Computed values

When HfTi2N3Br3 (Pmmn) is calculated with hybrid DFT (HSE06), the calculated minimum vertical gap between the valence and conduction bands is 1.48 eV.

We ran DFT (r2SCAN) on FeCoNiGe (F-43m) and found that its ρ is 8.74 g cm⁻³, its energy relative to competing phases is 124 meV atom⁻¹, its cohesive energy of the solid is 4.60 eV per atom and its total density of states (TDOS) at E_F is 0.37 per eV per atom.

When BiGdBa2O6 (Fm-3m, No. 225) is calculated with DFT (r2SCAN), the first-step weight loss due to O2 release is 2.2 %.

When OsMoNb2 (Fm-3m, No. 225) is calculated with DFT (r2SCAN), the DOS(E_F)/(mean DOS on the emptier side) is 0.57 and the mean DOS on the emptier side of the Fermi level is 0.58 per eV per atom.

When Be6LiH13 (P21/c, No. 14) is calculated with DFT (r2SCAN), the E_f is -0.13 eV per atom.

We ran hybrid DFT (HSE06) on SnAg2BaS4 (I222, No. 23) and found that its calculated energy band gap is 1.32 eV. When SnAg2BaS4 (I222) is measured, the band gap is 1.88 eV (orthorhombic, single crystal).

When PbTl2Rh3 (P6/mmm, No. 191) is calculated with DFT (r2SCAN), the E_f is -0.07 eV per atom.

We ran DFT (r2SCAN) on Be4AlC2N (P-3m1) and found that its V/N is 7.6 Å³/atom.

We ran hybrid DFT (HSE06) on LaBa4SbTe4 (R3m, No. 160) and found that its calculated minimum vertical gap between the valence and conduction bands is 1.72 eV.

We ran DFT (PBE) on InVRh2 (Fm-3m, No. 225) and found that its E_f is -0.27 eV per atom.

When BaPdF6 (R-3m) (gap: HSE06, wavelength: 589, thickness: 500) is calculated with r2SCAN+rVV10 with independent particles and HSE06's gap, at 589 nm, the RI at 589 nm is 1.76 and the birefringence (λ = 589 nm) is 0.060.

When MnNaF4 (P21/c, No. 14) is calculated with r2SCAN+U+rVV10, the ρ is 3.37 g cm⁻³ and the energy relative to competing phases is -25 meV atom⁻¹.

We ran DFT (r2SCAN) on TaLi7O6 (R3, No. 146) and found that its E_f is -2.38 eV per atom.

When PtSr2Se (Fm-3m, No. 225) is calculated with r2SCAN+rVV10, the rigidity modulus is 29 GPa and the modulus of elasticity in tension is 74 GPa.

We ran DFT (r2SCAN) on ZnNiCo4 (Amm2, No. 38) and found that its maximum local magnetic moment is 1.97 Bohr magnetons, its μ_0M is 1.38 T, its Fermi-level spin polarization magnitude is 44 % and its E(lowest non-FM order) − E(FM) is 95 meV per magnetic atom.

We ran DFT (PBE) on Fe2O3 (C2/c) and found that its V/N is 17.3 Å³/atom. Measurements on Fe2O3 (R-3c) find a volume of 10.09 Å³/atom (diffraction).

When NaSr3BiO6 (R-3c) is calculated with DFT (r2SCAN), the calculated minimum vertical gap between the valence and conduction bands is 2.71 eV.

We ran DFT (r2SCAN) on VNa3O4 (P-43n, No. 218) and found that its ρ is 2.77 g cm⁻³, its energy relative to competing phases is 49 meV atom⁻¹ and its cohesive energy of the solid is 4.70 eV per atom. Experiment gives VNa3O4 (cubic) a density of 2.722 g/cm³.

When In2ScI7 (P1, No. 1) is calculated with r2SCAN+rVV10, the ρ is 4.34 g cm⁻³, the energy relative to competing phases is 99 meV atom⁻¹ and the cohesive energy of the solid is 2.79 eV per atom.

We ran r2SCAN+U on PdNiF4 (I41md, No. 109) and found that its V/N is 12.6 Å³/atom.

When CuMnP2S6 (C2) is calculated with r2SCAN+rVV10, the V/N is 19.7 Å³/atom.

We ran r2SCAN+U on FeNiO2 (I41/amd, No. 141) and found that its net magnetization is 0.50 μB per atom.

We ran DFT (PBE) on Mn2NiZnF8 (Immm, No. 71) and found that its V/N is 12.6 Å³/atom.

We ran rev-vdW-DF2 on SiBrF3 (Aem2, No. 39) and found that its net magnetization is 0.00 μB per atom.